Calculations on GeSi (Pmm2) (-1.5% equibiaxial strain in (001)) with GFN1-xTB (tight binding) yield an energy relative to the unstrained structure of 3.872 meV/atom and a half-trace of the in-plane stress tensor (compression negative) of -1.768 GPa.
With r2SCAN, we obtain for C₂HfSi (P6₃mc) ((101̄0) biaxial strain, ε∥ = +1.5%, ε⊥ = 0) a lowest Γ-point phonon frequency excluding acoustic modes (imaginary reported as negative) of 52.29 cm^-1, an average high-frequency dielectric constant of 10.79 and a polarization-averaged long-wavelength refractive index of 3.285.
Calculations on WAg (Pm-3m) with PBEsol yield a DOS near EF (about ±0.2 eV) of 1.213 states/eV per atom and an average electron speed at the Fermi level of 3.853 10⁵ m/s.
With PBEsol, we obtain for CoV2Se4 (C2/m) (+2% uniaxial strain along [100], other dimensions held) a DOS near EF (about ±0.2 eV) of 0.785 states/eV per atom, an energy relative to the unstrained structure of 3.868 meV/atom and a uniaxial normal stress (compression negative) of 3.646 GPa.
With PET-OMat-S (machine-learned potential), we obtain for tin silicide (SnSi₅) (P3m1) a lowest Γ-point phonon frequency excluding acoustic modes (imaginary reported as negative) of 65.61 cm^-1.
Calculations on an ultrathin sheet of hafnium vanadium selenide (Hf₂VSe₆) (isotropic in-plane strain of +2.4%) with WC yield a WF of 5.55 eV.
Calculations on molybdenum mononitride (P6₃mc) with r2SCAN yield a DOS near EF (about ±0.2 eV) of 0.602 states/eV per atom.
With MACE-MPA-0 (machine-learned potential), we obtain for HfSSi (P4/nmm) (+2% equibiaxial strain in (001)) a volume of 17.0 Å^3/atom. When unstrained HfSSi (P4/nmm) is measured, the volume is 16.52 Å³/atom (diffraction).
With PBEsol, we obtain for lanthanum aluminum carbide (LaAl₃C₃) (P6₃/mmc) (external pressure of 9 GPa) a volumetric change of -5.342 %.
With PBE+D3(BJ), we obtain for hafnium zirconium niobium sulfide (HfZrNbS₆) (P3m1) ((0001) biaxial strain, ε∥ = +2.4%, ε⊥ = 0) a DOS near EF (about ±0.2 eV) of 0.321 states/eV per atom, an energy relative to the unstrained structure of 11.83 meV/atom and a half-trace of the in-plane stress tensor (compression negative) of 3.829 GPa.
Calculations on V2RhCoGe2 (Pmn21) with LDA yield a DOS near EF (about ±0.4 eV) of 0.952 states/eV per atom.
With PET-OMat-S+D3(BJ) (machine-learned potential), we obtain for tin platinum sulfide (SnPtS₄) (P3m1) an elastic constant C44 of 13.45 GPa and a νH of 0.246.
With PBEsol, we obtain for barium silver arsenide (BaAg₂As₂) (I4/mmm) (uniaxial [100] strain of +4.5%, laterally clamped) a mean distance to the closest neighbouring atom of 2.842 Å, a min. As–1NN distance of 2.657 Å and a maximum distance from As to its first-shell neighbors of 2.771 Å.
Calculations on gallium phosphide with HSE06 yield a calculated minimum vertical band gap of 2.539 eV. Experimentally, GaP (F-43m) has a smallest direct gap of 2.78 eV (zincblende, 300 K, at zone centre).
Calculations on BiHfLiO₆Ti (F4̄3m) (external pressure of 9 GPa) with HSE06 yield a calculated minimum vertical band gap of 2.764 eV.
Calculations on Se₈Si₃Sn (P4̄) with PBEsol (remark: doubtful) yield a mh* (harmonic average over directions) of 0.478 m_0.